Simulation summary

When GaAlO$_{3}$ (#167) is calculated with HSE06@PBE, the theoretical VBM–CBM gap is 4.5 eV. Measurements on GaAlO3 (alloy, R-3c) find a band gap of 6.45 eV (film, XPS energy-loss onset).

When CdHgZn$_{2}$S$_{4}$ (#156) (under an applied pressure of 4 GPa) is calculated with DFT (PBE) (remark: without LO-TO splitting), the highest Γ-point phonon frequency is 346 cm^-1.

When CaPbHf$_{2}$O$_{6}$ (#123) is calculated with DFT (LDA), the E$_{f}$ is -3.3 eV/atom.

We ran BLYP on magnesiochromite (MgCr$_{2}$O$_{4}$) (remark: not the ground state) and found that its max. atomic spin moment m$_{s}$ is 2.772 Bohr magnetons. Experimentally, it has an ordered moment of 2.63 μB (for Cr, 4.2 K).

When CrSeO$_{6}$ (#99) is calculated with PET-OMat-S (machine-learned potential) (remark: without LO-TO splitting), the highest Γ-point phonon frequency is 1019 cm^-1.

When CoPtCu$_{2}$ (#47) is calculated with DFT (PBEsol), the magnetic moment is 0.5 μ_B/atom.

We ran DFT (PBE) on rock-salt ScN (+1.5% biaxial strain parallel to (001)) and found that its lowest zone-center optical phonon frequency (negative if imaginary) is 235.9 cm^-1.

We ran DFT (LDA) on beta-SnSe and found that its volume is 25 Å³/atom. Experiment gives SnSe (Fm-3m) a volume of 27.27 Å³/atom (diffraction).

When ZnSn$_{2}$GeO$_{4}$ (#8) (+1.2% biaxial strain parallel to (100)) is calculated with MACE-MPA-0 (machine-learned potential), the energy relative to the unstrained structure is 1.905 meV atom⁻¹ and the average in-plane normal stress (+ tensile, − compressive) is 1.492 GPa.

We ran PET-OMAD-S (machine-learned potential) on ScAl$_{3}$C$_{3}$ (#194) and found that its lowest zone-center optical phonon frequency (negative if imaginary) is 83.66 cm^-1.

When CaAgGe (P-62m) is calculated with DFT (r2SCAN), the volume is 21 Å³/atom.

When CoNiGeSi (#25) (-2.25% strain applied along the [100] axis) is calculated with DFT (PBEsol), the lattice parameter a is 2.864 Å, the lattice constant b is 3.418 Å, the lattice parameter c is 14.41 Å, the volumetric mass density is 7.710 g/cm³, the mean nearest-neighbour (NN) spacing is 2.345 Å and the shortest Ge–neighbor distance in the first coordination shell is 2.379 Å.

When SrGaAl$_{2}$As (#156) is calculated with DFT (r2SCAN), the E$_{f}$ is -0.5 eV/atom.

We ran WC on ScY$_{2}$AlO$_{6}$ (#146) and found that its theoretical smallest direct gap is 4.670 eV.

We ran DFT (LDA) on α-SnO (P4/nmm) (+0.8% uniaxial strain along [001]) (remark: without LO-TO splitting) and found that its highest Γ-point phonon frequency is 472 cm^-1.

When ordered Ge$_{0.25}$Si$_{0.75}$O$_{2}$ (#12) is calculated with r2SCAN+D3(BJ), the theoretical smallest direct gap is 4.327 eV.

When Ba$_{2}$ZnS$_{3}$ (#62) (-1% biaxial strain parallel to (001)) is calculated with DFT (PBE), the longest Zn bond length in the first coordination shell is 2.469 Å and the (001) out-of-plane strain is 0.764 %.

When In$_{4}$BPAs$_{4}$ (#107) is calculated with PET-OMAD-S (machine-learned potential), the volume is 21 Å³/atom.

We ran PET-OMAD-S (machine-learned potential) on HfNb$_{2}$Mo$_{3}$N$_{6}$ (#187) (P$\bar{6}$m2-ordered, unlike-pair fraction 33%) and found that its volume is 10 Å³/atom.

When monoclinic Al8GaInAs10 (Cm, No. 8) (biaxially strained by +2% in the (100) plane) is calculated with PET-OMat-S (machine-learned potential), the volume is 25 Å³/atom.

We ran PET-OMAD-S+D3(BJ) (machine-learned potential) on ordered AlP$_{0.75}$As$_{0.25}$ (#160) (-0.5% strain applied along the [11$\bar{2}$0] axis) and found that its energy relative to the unstrained structure is 0.197 meV atom⁻¹ and its uniaxial stress (tension positive) is -0.589 GPa.

When beta-SiC (+0.75% strain applied along the [110] axis) is calculated with DFT (r2SCAN) (remark: doubtful: the result may have an error that comes from the set-up or the analysis), the electron effective mass m* is 0.30 m_0. In experiments on unstrained SiC (zincblende, F-43m), the electron mass is 0.31 m_e.

We ran PET-OMAD-S+D3(BJ) (machine-learned potential) on Hf$_{3}$SSe$_{5}$ (#156) and found that its lowest zone-center optical phonon frequency (negative if imaginary) is 26.75 cm^-1.

We ran PET-OMAD-S (machine-learned potential) on LuPtBi (#215) and found that its shear modulus (VRH average) is 28.17 GPa, its VRH-averaged elastic modulus E is 76.30 GPa, its Γ-point frequency of the computational cell's topmost phonon branch is 151.5 cm^-1 and its energy relative to the ordered F$\bar{4}$3m structure is 196.8 meV atom⁻¹.